r2SCAN meta-GGA predicts that hexagonal LaPd5 (space group P6/mmm) (+3% biaxial strain in the (0001) plane) has a volume per atom of 19.1 Å³/atom. Experimentally, unstrained LaPd5 (P6/mmm) has a volume of 17.97 Å³/atom (diffraction).
PET-MAD-S 1.6 (machine-learned potential) predicts that trigonal ScBN2 (space group P3m1) has a volume per atom of 10.3 Å³/atom.
PET-OMAD-S (machine-learned potential) predicts that tetragonal Zr4CAs4 (space group I4/mmm) has a volume per atom of 25.7 Å³/atom.
PET-MAD-S 1.6 (machine-learned potential) gives γ-P3N5 a volume per atom of 9.4 Å³/atom. In the lab, P3N5 (Imm2) shows a volume of 9.25 Å³/atom (diffraction).
GGA-PBEsol predicts that Ni3Cu3Sn2 (space group R3m) (at 3 GPa) has a volume per atom of 12.9 Å³/atom.
GGA-PBEsol gives tetragonal Mo2ZrSi2 (space group I4/mmm) a volume per atom of 16.2 Å³/atom.
GGA-PBEsol predicts that orthorhombic W8SiCN6 (space group Fmm2) (-2% uniaxial strain along [100]) has a volume per atom of 10.7 Å³/atom.
GGA-PBEsol predicts that orthorhombic AsTaS4 (space group Cmmm) has a volume per atom of 20.6 Å³/atom.
GGA-PBEsol gives cubic Ba2ZrTiO6 (space group Fm-3m) (+2% biaxial strain in the (001) plane) a volume per atom of 13.9 Å³/atom.
r2SCAN meta-GGA gives monoclinic CdIn2Te4 (space group C2) a volume per atom of 36.4 Å³/atom. In experiments on CdIn2Te4 (I-4), the volume is 34.10 Å³/atom (diffraction).
PET-OMat-S (machine-learned potential) predicts that Pb4SnS2Te3 (space group C2/m) (-1% biaxial strain in the (001) plane) has a volume per atom of 31.2 Å³/atom.
GGA-PBEsol gives cubic perovskite BaMoO3 (space group Pm-3m) a volume per atom of 12.9 Å³/atom.
GGA-PBE gives alpha-GeTe (space group R3m) (+3% biaxial strain in the (0001) plane) a volume per atom of 28.8 Å³/atom. Experiment gives unstrained GeTe (Fm-3m) a volume of 27.27 Å³/atom (diffraction).
GGA-PBEsol predicts that orthorhombic Nb2O5 (space group Cmmm) has a volume per atom of 13.7 Å³/atom. In experiments on Nb2O5 (C2/c), the volume is 11.91 Å³/atom (diffraction).
PET-OMAD-S (machine-learned potential) predicts that trigonal Cs3BiSbBr9 (space group P3m1) (+2.4% uniaxial strain along [1-100]) has a volume per atom of 37.8 Å³/atom.
PBE+D3(BJ) predicts that rhombohedral AlBNAs (space group R3m) has a volume per atom of 12.4 Å³/atom.
rev-vdW-DF2 predicts that trigonal Sn2Mo2SSe7 (space group P3m1) (-0.8% biaxial strain in the (11-20) plane) has a volume per atom of 22.3 Å³/atom.
GGA-PBE predicts that monoclinic Y6ScInN8 (space group P2/m) (+0.5% biaxial strain in the (001) plane) has a volume per atom of 14.2 Å³/atom.
SCAN predicts that rhombohedral Hf3Ti4N7 (space group R-3m) (at 8 GPa) has a volume per atom of 10.0 Å³/atom.
rVV10 predicts that tetragonal Sn3MgO4 (space group P4mm) has a volume per atom of 18.3 Å³/atom.
GGA-PBEsol predicts that SnGeSi (space group C2/m) (+0.5% biaxial strain in the (001) plane) has a volume per atom of 25.4 Å³/atom.
r2SCAN meta-GGA predicts that orthorhombic YScAlN3 (space group Imm2) has a volume per atom of 11.6 Å³/atom.
DFT-LDA predicts that rhombohedral SrPbSe2 (space group R-3m) has a volume per atom of 28.7 Å³/atom.
MACE-MPA-0 (machine-learned potential) gives orthorhombic ScHf2Nb (space group Pmm2) (-0.75% biaxial strain in the (001) plane) a volume per atom of 21.2 Å³/atom.